MgSn₅O₆ (P4mm), -2% biaxial strain parallel to (001); LDA; calculated minimum direct energy gap 1.395 eV
InGa₆P₄As₃ (R3m); r²SCAN; calculated minimum direct energy gap 1.260 eV
C₂H₇N₃O₂ (P1̄), -1.2% biaxial strain parallel to (010); rVV10; calculated minimum direct energy gap 3.469 eV
InGaAl₄Sb₄P₂ (Cm), in the unit cell of InGaAl₄Sb₄As₂; revM11; calculated minimum direct energy gap 5.306 eV
Ca₅MgTe₅S (Cm), +1.5% biaxial strain parallel to (100); GW (G₀W₀@r2SCAN); calculated minimum direct energy gap 3.501 eV
C₄H₁₀F₄GeS₂ (P2₁/c), at 6 gigapascals; HSE06+D3(BJ); calculated minimum direct energy gap 6.075 eV
Sn₂Pt₃S₅Se₅ (P3m1), at 4 gigapascals; HSE06+D3(BJ); calculated minimum direct energy gap 1.388 eV
θ-Al₂O₃ (C2/m), uniaxially strained by +3.6% along [100], zero transverse strain; HSE; calculated minimum direct energy gap 6.517 eV; tension-positive uniaxial stress 9.961 GPa; vs experiment: unstrained Al2O3 (R-3c): band gap 8.8 eV
KrF₂ (P4₂/mnm), at 4 gigapascals; r2SCAN+D4; calculated minimum direct energy gap 3.396 eV
Mg₂TiGeO₆ (C2/m), in the unit cell of Mg₂SnGeO₆; HSE; calculated minimum direct energy gap 4.054 eV
Zn6S4SeTe (P3m1); HSE; calculated minimum direct energy gap 1.240 eV
KLaSn₂O₆ (P4/mmm); HSEsol; calculated minimum direct energy gap 3.618 eV
C₁₂H₁₆CdN₂O₈ (C2/m), at 1.5 gigapascals; DSH; calculated minimum direct energy gap 6.434 eV
LaLuAl₂O₆ (P3̄m1), at 20 gigapascals; DD-RSH-CAM; calculated minimum direct energy gap 7.419 eV
ScHf2NbO8 (I-4m2), on the lattice of AlHf2NbO8; RS-DDH; calculated minimum direct energy gap 4.949 eV
SrAu₂GeO₄ (I222); HSE; calculated minimum direct energy gap 2.228 eV; median energy of optical transitions 6.786 eV
BaPbGe2O6 (Fm-3m), on the lattice of SrPbGe2O6; HSE; calculated minimum direct energy gap 1.942 eV
K₂Ga₃ (I4/mmm); r²SCAN; calculated minimum direct energy gap 0.662 eV
CuInTe₂ (I4̄2d), under uniaxial strain of -1.5% in the [001] direction; r2SCAN0; calculated minimum direct energy gap 1.852 eV; vs experiment: unstrained CuInTe2 (chalcopyrite, I-42d): band gap 1.01 eV
HgAlNO (Pmma); HSE; calculated minimum direct energy gap 3.237 eV; directionally averaged hole effective mass (harmonic mean) 1.088 m_e
BiNS₂F₆ (Cmmm); GW (G₀W₀@HSE06); calculated minimum direct energy gap 5.645 eV
CdMgS₂ (I4̄2d); HSE; calculated minimum direct energy gap 3.242 eV
LuZnSbO (P4/nmm); mBEEF; calculated minimum direct energy gap 0.754 eV
K₃Ba₆SbP₂O₃ (C2/m); GGA-PBEsol; calculated minimum direct energy gap 0.463 eV
N (P2₁), at 2 gigapascals; PBEsol+D3(BJ); calculated minimum direct energy gap 6.819 eV; vs experiment: N2 (Pa-3): optical gap 8.5 eV (film, 6 K, VUV absorption)
MoCl₆ (P3̄1m), at 1 gigapascals; GW (G₀W₀@r2SCAN); calculated minimum direct energy gap 2.362 eV
TiMnO₃-II, at 2.5 gigapascals; HSE; calculated minimum direct energy gap 3.110 eV; max. atomic spin moment ms 4.125 μ_B; vs experiment: TiMnO3 (R3c) at ambient pressure: ordered moment 3.9 μB (for Mn, at 2 K, by neutron diffraction)
MoW3Se7Te (P3m1); HSE06+D3(BJ); calculated minimum direct energy gap 1.521 eV; directionally averaged hole effective mass (harmonic mean) 1.125 m_e
SrCuSeF (P4/nmm), in the unit cell of SrCuSF; HSEsol; calculated minimum direct energy gap 2.954 eV; vs experiment: SrCuSeF (P4/nmm): band gap 2.8 eV (film, UV-vis-NIR optical transmission)
anticotunnite Li₂O, +3% biaxial strain parallel to (100); r²SCAN; calculated minimum direct energy gap 6.094 eV
BaCa₂ZnSi₂O₈ (P3̄m1); HSE; calculated minimum direct energy gap 6.356 eV
Sr₂HfSe₄ (I4/mmm); HSE; calculated minimum direct energy gap 1.243 eV